PBE gives a sheet of tantalum sulfide (TaS2) a lattice constant a of 3.340 Å, a mean distance to the nearest neighbour of 2.483 Å and a height between the outermost atoms of 3.127 Å. PBEsol predicts that Fe2AsSb (space group Amm2) ((001) plane strained biaxially by +1%) has a lattice constant a of 5.024 Å, a lattice constant b of 11.46 Å, a lattice constant c of 6.305 Å, a density of 8.467 g/cm³, a mean distance to the nearest neighbour of 2.418 Å and a shortest distance from As to its first shell of neighbours of 2.343 Å. In the lab, unstrained ScAl3C3 (P63/mmc) shows a = 3.355, c = 16.776 Å. r²SCAN predicts that scandium aluminum carbide (ScAl3C3) (space group P63/mmc) ((0001) plane strained biaxially by +0.75%) has a lattice constant a of 3.371 Å, a lattice constant c of 16.67 Å, a density of 3.278 g/cm³, a mean distance to the nearest neighbour of 2.068 Å, a shortest distance from C to its first shell of neighbours of 1.946 Å and a longest distance from C to its first shell of neighbours of 2.070 Å. PBE+D3(BJ) gives Al4Te2SeS (space group P3m1) (under 2 GPa) a lattice constant a of 3.813 Å, a lattice constant c of 15.93 Å, a density of 3.927 g/cm³, a mean distance to the nearest neighbour of 2.495 Å, a shortest distance from Te to its first shell of neighbours of 2.604 Å and a longest distance from Te to its first shell of neighbours of 2.605 Å. PBE+U predicts that potassium iron tantalum oxide (K2Fe2Ta4O13) (space group C2/m) has a lattice constant a of 16.62 Å, a lattice constant b of 3.927 Å, a lattice constant c of 9.571 Å and a β of the conventional cell of 101.0 °. r²SCAN gives a sheet of Ga6TeSe2S3 a lattice constant a of 6.484 Å, a mean distance to the nearest neighbour of 2.422 Å, a height between the outermost atoms of 4.853 Å, a shortest distance from Se to its first shell of neighbours of 2.436 Å and a longest distance from Se to its first shell of neighbours of 2.436 Å. LDA predicts that InGaP2 (space group P3m1) (P3m1 order with 25% unlike pairs) has a lattice constant a of 3.948 Å, a lattice constant c of 13.08 Å, a density of 4.639 g/cm³ and a mean distance to the nearest neighbour of 2.397 Å. PBEsol gives WMoO6 (space group P4cc) (+1% biaxial strain in the (001) plane) a lattice constant a of 5.249 Å, a lattice constant c of 7.926 Å, a density of 5.715 g/cm³, a mean distance to the nearest neighbour of 1.818 Å, a shortest distance from O to its first shell of neighbours of 1.717 Å and a longest distance from O to its first shell of neighbours of 1.904 Å. PBE+D3(BJ) gives indium gallium selenide (InGa3Se4) (space group P3m1) ((0001) plane strained biaxially by -2%) a lattice constant a of 3.760 Å, a lattice constant c of 16.27 Å, a density of 5.334 g/cm³, a mean distance to the nearest neighbour of 2.502 Å, a shortest distance from Ga to its first shell of neighbours of 2.450 Å and a longest distance from Ga to its first shell of neighbours of 2.609 Å. r²SCAN gives In5P2As3 (space group Imm2) (+0.75% biaxial strain in the (010) plane) a lattice constant a of 4.295 Å, a lattice constant b of 21.21 Å, a lattice constant c of 6.065 Å, a density of 5.173 g/cm³, a mean distance to the nearest neighbour of 2.598 Å and a shortest distance from In to its first shell of neighbours of 2.568 Å. PBE+D3(BJ) gives AlB3N4 (space group P-6m2) (under 8 GPa) a lattice constant a of 2.685 Å, a lattice constant c of 11.33 Å, a density of 2.708 g/cm³, a mean distance to the nearest neighbour of 1.550 Å, a shortest distance from N to its first shell of neighbours of 1.550 Å and a longest distance from N to its first shell of neighbours of 1.550 Å. PBEsol gives Sn4S7Se (space group R3m) ((0001) plane strained biaxially by +2.4%) a lattice constant a of 7.572 Å, a lattice constant c of 17.71 Å, a density of 4.409 g/cm³, a mean distance to the nearest neighbour of 2.591 Å, a shortest distance from Se to its first shell of neighbours of 2.718 Å and a longest distance from Se to its first shell of neighbours of 2.718 Å. In the lab, Cs2NaScI6 (Fm-3m) shows a = 11.917 Å (single crystal, 298 K, single-crystal X-ray diffraction). PBEsol gives cesium sodium scandium iodide (Cs2NaScI6) (space group Fm-3m) a lattice constant a of 11.85 Å, a density of 4.369 g/cm³ and a mean distance to the nearest neighbour of 3.142 Å. PBEsol predicts that chromium cobalt silicide (CrCo3Si4) (space group R3) has a lattice constant a of 6.267 Å, a lattice constant c of 7.729 Å, a density of 6.464 g/cm³ and a mean distance to the nearest neighbour of 2.284 Å. r²SCAN gives indium gallium arsenide (In2Ga5As7) (space group P1) ((100) plane strained biaxially by -1.2%) a lattice constant a of 4.045 Å, a lattice constant b of 9.219 Å, a lattice constant c of 9.906 Å, a density of 5.473 g/cm³, a mean distance to the nearest neighbour of 2.463 Å and a shortest distance from As to its first shell of neighbours of 2.424 Å. PBEsol predicts that WMoRu2Co4 intermetallic (space group Amm2) has a lattice constant a of 4.139 Å, a lattice constant b of 5.182 Å, a lattice constant c of 8.979 Å, a density of 12.38 g/cm³, a mean distance to the nearest neighbour of 2.519 Å and a shortest distance from Co to its first shell of neighbours of 2.508 Å. PBE gives barium zirconium niobium oxide (Ba2ZrNbO6) (space group P4/mmm) (initial space group P4/mmm) a lattice constant a of 4.172 Å, a lattice constant c of 8.362 Å, a density of 6.329 g/cm³, a mean distance to the nearest neighbour of 2.243 Å and a shortest distance from Nb to another atom of 2.041 Å. r²SCAN gives hafnium molybdenum nitride (HfMo2N3) (space group C2/m) ([010] axis strained uniaxially by +0.8%) a lattice constant a of 12.45 Å, a lattice constant b of 2.979 Å, a lattice constant c of 7.620 Å, a density of 10.71 g/cm³, a mean distance to the nearest neighbour of 2.188 Å and a shortest distance from Hf to its first shell of neighbours of 2.185 Å. In experiments on AuIn2 (Fm-3m), a = 6.51 Å (CaF2 type) and the density is 10.3 g/cm³. PBEsol gives AuIn2 (space group Fm-3m) a lattice constant a of 6.522 Å, a density of 10.21 g/cm³, a mean distance to the nearest neighbour of 2.824 Å, a shortest distance from Au to its first shell of neighbours of 2.824 Å and a longest distance from Au to its first shell of neighbours of 2.824 Å. PBE gives BaCaZr2O6 (space group P4/mmm) (at 2.5 GPa) a lattice constant a of 4.154 Å, a lattice constant c of 8.303 Å, a density of 5.283 g/cm³, a mean distance to the nearest neighbour of 2.233 Å, a shortest distance from Zr to its first shell of neighbours of 2.029 Å and a longest distance from Zr to its first shell of neighbours of 2.123 Å. PBEsol predicts that barium strontium oxide (BaSrO2) (space group P4/mmm) (under 12 GPa) has a lattice constant a of 3.652 Å, a lattice constant c of 5.160 Å, a density of 6.199 g/cm³, a mean distance to the nearest neighbour of 2.580 Å, a shortest distance from Ba to its first shell of neighbours of 2.580 Å and a longest distance from Ba to its first shell of neighbours of 2.582 Å. r²SCAN predicts that a sheet of HfPtSSe3 has a lattice constant a of 3.691 Å, a lattice constant b of 12.23 Å, a mean distance to the nearest neighbour of 2.515 Å and a height between the outermost atoms of 3.418 Å. r²SCAN predicts that lead bismuth niobium oxide (Pb2BiNbO6) (space group Amm2) ((010) plane strained biaxially by -2%) has a lattice constant a of 7.876 Å, a lattice constant b of 6.523 Å, a lattice constant c of 6.475 Å, a density of 8.110 g/cm³, a mean distance to the nearest neighbour of 2.069 Å and a shortest distance from Nb to its first shell of neighbours of 1.824 Å. r²SCAN gives yttrium scandium indium nitride (Y2ScIn3N6) (space group C2) ([001] axis strained uniaxially by +2.4%) a lattice constant a of 5.834 Å, a lattice constant b of 9.863 Å, a lattice constant c of 5.961 Å, a density of 6.755 g/cm³, a mean distance to the nearest neighbour of 2.311 Å and a shortest distance from N to its first shell of neighbours of 2.279 Å.